C10H14N3O8P (P-1): calculated and measured properties

Volume
- expt.: 10.29 Å³/atom (298 K, diffraction)
- calculated, r²SCAN+rVV10: 9.31 Å³/atom